Calculated properties

1. rock-salt magnesium selenide (001), 8.2 Å thick film: DFT (LDA) electron affinity (EA) 3.76 eV
2. β-LiAsSe2 (010), 8.1 Å thick film: PBE0@PBE electron affinity (EA) 4.06 eV
3. Na4TlCl4Br (11-20) (space group R-3m), 4.1 Å thick film: DFT-PBEsol electron affinity (EA) 2.11 eV
4. InGaN2 (010) (space group Cm), 5.0 Å thick film: PW91 electron affinity (EA) 4.58 eV
5. caesium calcium bromide (10-10) (space group P6_3/mmc), 20.0 Å thick film: RPBE electron affinity (EA) 1.51 eV
6. AgAuS (100) (space group Cmcm), 4.5 Å thick film: WC electron affinity (EA) 2.79 eV
7. wurtzite boron phosphide (10-10), 8.3 Å thick film: DFT (LDA) electron affinity (EA) 4.69 eV
8. wurtzite cadmium(II) sulfide (10-10), 18.1 Å thick film: PBE0@PBE electron affinity (EA) 4.12 eV; vs measured: CdS (P63mc): electron affinity 4.8 eV (single crystal, photoemission)